Calculated properties

## ScCoBN (space group P4/nmm)
DFT (PBEsol) results
atomic volume: 9.8 Å3/atom

## TiRu2Si (space group Fm-3m)
r2SCAN+rVV10 results
atomic volume: 13.1 Å3/atom

## Co4Ni6CuRu (space group I4/mmm)
DFT (PBEsol) results
atomic volume: 10.8 Å3/atom

## V3Ru3Ga2 (space group R3m)
DFT (PBEsol) results
atomic volume: 13.2 Å3/atom

## BiSbGeO5 (space group Cm)
MACE-MPA-0+D3(BJ) (machine-learned potential) results
atomic volume: 14.6 Å3/atom

## CoAu2CuSn4 (space group P3m1)
PET-OMat-S (machine-learned potential) results
atomic volume: 20.7 Å3/atom

## Li2PbGeS3Se (space group Cm)
DFT (PBEsol) results
atomic volume: 21.0 Å3/atom

## Ti3MoCu2 (space group P4/mmm)
PET-OMat-S (machine-learned potential) results
atomic volume: 15.0 Å3/atom

## ErTiSi (space group P4/nmm)
DFT (PBEsol) results
atomic volume: 19.9 Å3/atom

## MgZn3Pt6Si2 (space group R3m)
DFT (PBEsol) results
atomic volume: 15.4 Å3/atom

## 1T-TiSe2 (space group P-3m1)
r2SCAN+D3(BJ) results
atomic volume: 21.8 Å3/atom
lab value: volume = 21.80 Å³/atom (diffraction)

## Mg3CuAl3Ge2 (space group P-62m)
HSE12s results
atomic volume: 17.5 Å3/atom